Compound  Space group  System  Method  Remark  Result  measured
SbTaCl8  P2  -  PBE+D3(BJ)  -  harmonic average of the effective mass of holes over crystal directions 1.838 m₀  -
monoclinic ordered Ge0.625Si0.375  Cm  +1.5% uniaxial strain parallel to [100]  PET-MAD-S 1.6 (machine-learned potential)  -  mean atomic volume 21.9 A^3/atom  -
monoclinic Ba2BiTaO6  C2/m  -  PET-OMAD-S (machine-learned potential)  -  mean atomic volume 15.6 A^3/atom  -
trigonal TiMo2NbS8  P3m1  (0001) in-plane biaxial strain of +2%  LDA  -  calculated electronic band gap 0.00 eV  -
NaBiTi2O6  I-42m  -  LDA  doubtful: it includes the strain energy of another functional's geometry  heat of formation -2.71 eV atom⁻¹  -
NaNbN2  R-3m  -  PW91  -  calculated electronic band gap 1.05 eV  -
cubic K2MoCl6  Fm-3m  -  PBEsol  -  cell parameter a 9.688 angstrom; mass density 2.826 g/cm^3; mean nearest-neighbor separation 2.600 angstrom; min. Mo–1NN distance 2.364 angstrom; maximum first-shell Mo–neighbour separation r_max 2.364 angstrom  a = 9.85 Å (diffraction)
6H-SiC  -  (10-10) in-plane biaxial strain of +2%  PET-OMat-S (machine-learned potential)  -  strain energy 13.21 meV/atom; mean in-plane stress (negative in compression) 9.741 GPa  -